compound	symmetry	case	method	remark	result	measured
Zr3Se5Te	R3	-	SevenNet-l3i5 (machine-learned potential)	doubtful: it includes the strain energy of another functional's geometry	formation energy -1.25 eV atom⁻¹	-
Hg2ZnSb2	P3m1	-0.5% biaxial strain in the (0001) plane	DFT-LDA	-	computed Eg 0.00 eV	-
BaFeS2O8	P-3m1	-	MS-PBEl	-	maximum local spin moment 3.703 μB	-
NiCrY2Ge4	Amm2	-	vdW-DF2	not the ground state	average volume per atom 20.6 Å^3/atom	-
AlTl2Mn5	I4/mmm	-	DFT-LDA	not the ground state	net spin moment 1.20 μ_B/atom	-
Mg2Cu3SbO6	R-3c	-0.8% biaxial strain in the (10-10) plane	N12-SX	-	computed smallest direct gap 2.592 eV	-
TiV4Cr	F-43m	-	HSE06 hybrid DFT	-	average volume per atom 13.5 Å^3/atom	-
In2SrO4	I4/mmm	-	DSH	-	computed smallest direct gap 3.251 eV	In2SrO4 (orthorhombic, Pnma): band gap = 3.67 eV (powder, diffuse reflectance)